r²SCAN+rVV10 predicts that Rb2CoVS4 (space group Fddd) has an electron effective mass me* along the a direction of 7.8 mₑ.
r²SCAN gives MgRhF5 (space group C2/c) a linear pressure coefficient of Eg of 20.9 meV/GPa, a calculated band gap volume deformation potential of -0.34 eV, a calculated derivative of the smallest direct gap with respect to ln V of -0.34 eV and a B of 16.3 GPa.
r²SCAN gives HfZr8 (space group I4/mmm) a plasma energy of 5.50 eV, a root-mean-square Fermi velocity of 4.38 ×10⁵ m/s, a ρλ of 7.60 ×10⁻¹⁶ Ω m², a smallest principal plasma frequency of 5.42 eV, a largest principal plasma frequency of 5.65 eV and a ρλ product along the best axis of 7.10 ×10⁻¹⁶ Ω m².
r²SCAN predicts that FeNi2Rh (space group P4/mmm) has an E_form of -0.14 eV/atom.
r²SCAN+rVV10 predicts that TlGdZnSe3 (space group Cmcm) has a volume per atom of 26.9 Å^3/atom.
r²SCAN+U+rVV10 predicts that Rb2MnBr4 (space group I4/mmm) has an effective mass of holes in the a–b plane of 4.2 mₑ and a c-axis hole mass mh,c of 2.0 mₑ.
r²SCAN predicts that TlCdF3 (space group R3c) has a 2p-projected electron count per F site in the occupied bands of 5.7 and a DOS-weighted average of E − E_VBM over occupied F 2p states of -2.22 eV.
r²SCAN+rVV10 predicts that NbF4 (space group I4/mmm) has an electric field gradient Vzz at Nb of -6.08 ×10²¹ V/m², a η of the EFG at Nb of 0.00, a Nb NQCC (absolute value) of 47.1 MHz and a highest-frequency Nb NQR line of 7.85 MHz.
r²SCAN gives VPd6Au (space group P4/mmm) a compression modulus of 182 GPa.
r²SCAN predicts that MgGa2P2 (space group P63/mmc) (remark: metallic, and in good metals electrons carry most of the heat) has a Pugh ratio (K/G) of 1.56, a longitudinal sound velocity of 6.04 km/s, a sound velocity vT (shear mode) of 3.55 km/s, a Debye velocity of 3.94 km/s, a Debye temperature (ΘD) of 438 K and a minimum lattice thermal conductivity of 1.0 W/(m·K).
r²SCAN predicts that V2Ru3Zn (space group P4/mmm) has a Zn NQCC (absolute value) of 2.34 MHz and a highest-frequency Zn NQR line of 0.703 MHz.
r²SCAN predicts that La4HfN5 (space group I4) has an optical reflectivity R at 450 nm of 24 %, an optical reflectivity R at 550 nm of 22 %, an optical reflectivity R at 633 nm of 20 % and an optical reflectivity R at 650 nm of 20 %.
HSE gives KCrS2 (space group R-3m) a calculated lowest direct bandgap of 2.88 eV.
In the lab, CaFeNiAs2 (alloy, I4/mmm) shows a saturation moment per atom of 0.04 μB (1.8 K, SQUID magnetization isotherm). r²SCAN predicts that CaFeNiAs2 (space group I-4m2) has a magnetic moment per atom of 0.00 μ_B/atom.
r²SCAN gives Cu4Au3Ga4 (space group P1) a density of states at the Fermi energy including spin-orbit interaction of 0.28 per eV per atom.
r²SCAN gives BiRh3O6 (space group Cmmm) a 6s-projected electron count per Bi site in the occupied bands of 1.7, a DOS-weighted average of E − EF over occupied Bi 6s states of -9.87 eV, a 6p-projected electron count per Bi site in the occupied bands of 1.3, a DOS-weighted average of E − EF over occupied Bi 6p states of -5.41 eV, a 4d-projected electron count per Rh site in the occupied bands of 7.3 and a DOS-weighted average of E − EF over occupied Rh 4d states of -2.73 eV.